DFT results

PBEsol, Reuss's bound at 300 K predicts that Th3P4-type La3Te4 has a bulk modulus in the Reuss approximation at 300 K calculated with the PBEsol functional of 55.1 GPa. As measured, La3Te4 (I-43d) has a bulk modulus of 50 GPa (experimental value quoted in Table 1).

r²SCAN+rVV10, from the optical spectrum predicts that Y3H2S3 (I4/mmm) has a free-carrier plasma energy of 3.02 eV.

r2SCAN gives NaCa2N (Cmcm) a formation enthalpy of -0.62 eV/atom.

r²SCAN+rVV10 gives Cs2GeCl4 (Pnma) a pressure derivative of the average refractive index (dn/dP) of 44.56 10⁻³ per GPa, a highest photoelastic stress coefficient of 49.15 per TPa, a maximum M2 (longitudinal acoustic mode) of 43.1 10⁻¹⁵ s³/kg and a maximum Brillouin figure of merit n⁷p²/(ρv) of 603 10⁻⁹ m² s/kg.

r²SCAN with independent particles and HSE06's gap predicts that GeNb2O6 (Cc) has a high-frequency dielectric constant ε∞ in the independent-particle approximation of 5.62, a polarization anisotropy of the absorption onset of 0.18 eV, a maximum theoretical power conversion efficiency (PCE) of a solar absorber layer 500 nm thick of 7.6 % and an abs. coeff. (589 nm) of 0.00 per μm.

Boltzmann equation in PBEsol predicts that orthorhombic perovskite RhErO3 (temperature: 300) has an isotropic average of κph at T = 300 K from the Peierls-Boltzmann equation at the PBEsol level of 2.62 W/(m K), a smallest eigenvalue of κ_lat (PBEsol, phonon BTE, T = 300 K) of 2.14 W/(m K), a ratio of κph in the most conductive direction to that in the least conductive (300 K, Boltzmann equation, PBEsol) of 1.37, a mean frequency-normalised phonon broadening at 300 K from Boltzmann transport with the PBEsol functional of 4.9 % and a relative contribution of phonon coherences to the lattice thermal conductivity at 300 K (BTE, PBEsol) of 18 %.

HSE06 gives YTl2SbS4 (R-3m) a calculated smallest direct band-gap energy Eg,dir of 0.99 eV.

r²SCAN+rVV10 predicts that HgCa2 (Pnma) has a volume of 30.6 Å³/atom.

r2SCAN gives LaBN2 (P21) a crystal density of 5.61 g/cm³, an E_hull (compound itself excluded from the hull) of 44 meV/atom and a cohesive energy (E_coh) of 6.45 eV/atom.

PBEsol, quasi-harmonic to first order gives Zr2CSe MAX phase (P63/mmc) an αL (directional mean, 300 K, PBEsol) of 6.8 10⁻⁶/K, a linear thermal expansivity α averaged from 300 K to 1000 K using the PBEsol functional of 7.7 10⁻⁶/K and an average Grüneisen parameter at 300 K (PBEsol) of 1.51. In experiments on Zr2CSe (P63/mmc), the linear thermal expansion coefficient is 9.36 10⁻⁶/K (polycrystal, in the basal plane, 295 to 873 K, high-temperature X-ray diffraction).

r2SCAN gives Hg2Rh (I4/mmm) a net magnetic moment μ of 0.00 μB per atom.

r2SCAN gives antiperovskite AlLa3N a crystal density of 5.73 g/cm³, an E_hull (compound itself excluded from the hull) of -65 meV/atom, a cohesive energy (E_coh) of 4.92 eV/atom and a total density of states (TDOS) at EF of 0.46 per eV per atom.

r²SCAN+rVV10 gives rubidium tribromide (Cmcm) a formation enthalpy of -1.03 eV/atom. In experiments on RbBr3 (Pnma), the formation enthalpy is -100 kcal/mol, or -1.084 eV/atom (298 K).

r2SCAN predicts that GaSi2P (R3m) has a volume of 20.3 Å³/atom.

HSE06 gives Ta2Na2O5F2 (Cm) a calculated smallest direct band-gap energy Eg,dir of 5.06 eV and a calculated SOC-corrected band gap of 4.93 eV.

evGW0 from PBE gives CdI2-type hafnium disulfide a smallest direct gap from eigenvalue self-consistent GW0 of 3.04 eV.

LDA predicts that α-lanthanum metaborate (compare: structure) has a V0 (LDA) of 10.10 Å³/atom and a LDA formation energy of -3.084 eV/atom. Experimentally, LaB3O6 (C2/c) has a volume of 10.53 Å³/atom (diffraction).

r2SCAN gives LaRbO2 (R-3m) a formation enthalpy of -2.83 eV/atom.

r²SCAN+rVV10 predicts that PdCa2H5 (I4mm) has a formation enthalpy of -0.57 eV/atom.

HSE06 predicts that Cs2Po2O5 (Amm2) has a volume of 22.7 Å³/atom.

G0W0 from r²SCAN gives MgCdGeSe4 (Pnma) (start: r²SCAN) a lowest direct Eg^QP (G0W0 from r2SCAN) of 2.06 eV and an offset of the smallest direct gap above the band gap in G0W0 starting from r2SCAN of 0.00 eV.

r²SCAN+rVV10 gives InTeI (P21/c) a mh* along the heaviest direction of 2.64 m_0, a VB1–VB2 splitting at the VBM of 0.09 eV, a minimum energy separation to the next conduction band for states near the CBM of 0.09 eV and a minimum splitting between the top two valence bands near the VBM of 0.00 eV.

r2SCAN gives BaP2O5F2 (C2) a position of the strongest infrared absorption line of 1258 cm^-1, an IR intensity of the strongest mode of 1159 km/mol per formula unit, a summed intensity of all IR-active modes per unit volume of 36.04 km/mol per Å³, a relative contribution of the strongest band to the total infrared intensity of 23 % and a highest Γ-point phonon frequency without LO–TO splitting of 1267 cm^-1.

r2SCAN gives Tl2PdNa (P4/mmm) a total density of states (TDOS) at EF of 0.351 per eV per atom.